compound	space group	system	functional	remark	result	experiment
Tb<sub>3</sub>AlS<sub>6</sub>	No. 36	temperature: 300	Boltzmann equation in the hybrid HSE06	-	mean lattice thermal conductivity at 300 K by the Boltzmann equation in HSE06 3.05 W/(m K); lattice thermal conductivity in its worst direction at 300 K by the Boltzmann equation in HSE06 2.38 W/(m K); ratio of the best direction's lattice thermal conductivity to the worst's at 300 K by the Boltzmann equation in HSE06 1.49; mean width of the phonons, as a share of their frequency, at 300 K by the Boltzmann equation in HSE06 1.77 %; share of the lattice thermal conductivity that is tunnelling between modes at 300 K by the Boltzmann equation in HSE06 5.98 %	-
Hf<sub>2</sub>AuAl<sub>3</sub>(11-23)	No. 166	-	r2SCAN meta-GGA	-	surface energy 1.88 J/m²	-
Ti3SnO8	Cmmm	-	r2SCAN meta-GGA	-	electronic permittivity 6.09; lowest optical vibration at Γ -57 cm⁻¹; highest vibration at Γ, with the longitudinal shift 801 cm⁻¹	-
Ti<sub>3</sub>SnN	No. 63	-	r2SCAN meta-GGA	-	density 6.14 g/cm³; energy above competing phases -32 meV/atom; cohesive energy 5.50 eV/atom; states at Fermi level 0.62 per eV per atom	-
Tl<sub>2</sub>Ti<sub>4</sub>O<sub>9</sub>	No. 12	-	r2SCAN meta-GGA	-	density 5.88 g/cm³; energy above competing phases 1 meV/atom; cohesive energy 6.07 eV/atom	-
Mg6Se5S	C2/m	-	HSE06 hybrid DFT	-	energy of formation -1.43 eV per atom	-
chalcopyrite magnesium silicon arsenide(116)	No. 122	-	r2SCAN+rVV10	-	surface energy 0.97 J/m²	-
cubic zirconium tungstate	No. 198	-	r2SCANh	without LO-TO splitting	top optical phonon 1055 cm⁻¹	highest zone-centre phonon 1030 cm⁻¹ (powder, 298 K, Raman)